Simulation summary

[PBEsol] orthorhombic C2 Ti1 W2 [Immm]: formation enthalpy = -0.38 eV per atom
[PET-MAD-S 1.6+D3(BJ) (machine-learned potential)] cubic Ba2 O6 Sn1 Zr1 [Fm-3m], at 4 GPa: atomic volume = 14.0 Å3/atom
[r2SCAN] hexagonal Sn1 Ti2 [P6_3/mmc], at 8 GPa (remark: doubtful: the average over energy may be far from the value at the Fermi level itself, and can even change the other way): density of states within about 0.2 eV of the Fermi energy = 0.417 states/eV per atom
[PBEsol] ZnIn2Se4 [P-42m], -2% biaxial strain in the (001) plane: atomic volume = 26.0 Å3/atom [experiment: unstrained ZnIn2Se4 (I-4): volume = 26.60 Å³/atom (diffraction)]
[HSE06+BSE] monoclinic Mg1 O5 Si1 Ti1 [Cc]: binding energy Eb of the lowest-energy direct exciton = 1.198 eV, energy of the first bright exciton = 3.568 eV, 589 nm refractive index with excitonic contributions included = 2.129
[PBEsol] rhombohedral B2 Ga2 In1 Sb5 [R3m]: bulk modulus B0 = 60 GPa
[r2SCAN] cubic strontium fluoride [Fm-3m]: atomic volume = 16.2 Å3/atom [experiment: volume = 15.54 Å³/atom (diffraction)]
[r²SCAN+rVV10+SOC] CaAgAl4Ge2 [R-3m]: atomic volume = 20.2 Å3/atom
[PBEsol] Hf2CrMn3 [R-3m], +1.5% uniaxial strain along [1-100], other dimensions held: net magnetization = 0.34 μB/atom
[PBEsol] orthorhombic lithium oxide [Pnma], +1% uniaxial strain along [010], other dimensions held (remark: without LO-TO splitting): highest-frequency Γ mode without LO–TO splitting = 662 1/cm [experiment: unstrained Li2O (antifluorite, Fm-3m): highest zone-centre phonon = 520 cm⁻¹ (powder, Raman spectroscopy)]
[PBEsol+DMFT] rhombohedral Ir3 V1 Y2 [R-3m]: maximum PM-phase persistent d-shell moment = 0.216 Bohr magnetons, largest unscreened (instantaneous) d-shell local moment = 1.838 Bohr magnetons, mass enhancement factor = 1.108
[PBEsol+D3(BJ)] rhombohedral zinc metagermanate [R-3c] (remark: doubtful: it includes the strain energy of another functional's geometry): formation enthalpy = -1.40 eV per atom
[PET-OMAD-S (machine-learned potential)] TiAg2In [F-43m]: bulk modulus B0 = 106 GPa
[BEEF-vdW] tetragonal Fe2 Mo1 Rh1 [I4/mmm] (remark: doubtful): density of states within about 0.2 eV of the Fermi energy = 1.067 states/eV per atom, ⟨vF⟩ = 3.123 10⁵ m/s, spin polarisation near the Fermi level = -40.02 %, largest atomic spin magnetic moment = 2.175 Bohr magnetons
[PBEsol] monoclinic Ge2 O9 Si2 Sn1 [C2]: orientationally averaged electronic relative permittivity εr,∞ = 3.807, isotropically averaged refractive index n(λ → ∞) = 1.951
[SevenNet-0 (machine-learned potential)] cubic Co4 Er1 Mn1 [F-43m] (remark: without LO-TO splitting): highest-frequency Γ mode without LO–TO splitting = 304 1/cm
[r2SCAN] orthorhombic Ge2 Si1 Sn1 [Pmm2], -2.4% uniaxial strain along [100], other dimensions held: strain-induced change in total energy = 6.598 meV atom⁻¹, uniaxial tensile stress (negative in compression) = -3.401 GPa
[r2SCAN] tetragonal Au1 Ba1 In5 [P4/mmm]: density of states within about 0.2 eV of the Fermi energy = 0.443 states/eV per atom
[PBEsol] K4TeSe [P4/mmm], on the lattice of Rb4TeSe (remark: without LO-TO splitting): highest-frequency Γ mode without LO–TO splitting = 129 1/cm
[LDA] trigonal C4 Si1 Ti2 V1 [P3m1] (remark: doubtful: it includes the strain energy of another functional's geometry): formation enthalpy = -0.02 eV per atom
[HSE06] monoclinic Ag1 Al1 F6 Na1 [C2]: lowest zone-center optical phonon frequency (negative if imaginary) = 42.88 1/cm
[HSE06] Ca3Cd2Al [P4/mmm]: density of states within about 0.4 eV of the Fermi energy = 0.475 states/eV per atom, maximum zone-centre vibrational frequency of the computational cell = 209.9 1/cm
[r2SCAN] wolframite nickel tungstate, +1% biaxial strain in the (001) plane (remark: not the ground state): lowest zone-center optical phonon frequency (negative if imaginary) = 94.27 1/cm
[HSE12s] monoclinic Ga3 Sc1 Se4 Te2 [C2]: density of states within about 0.4 eV of the Fermi energy = 0.199 states/eV per atom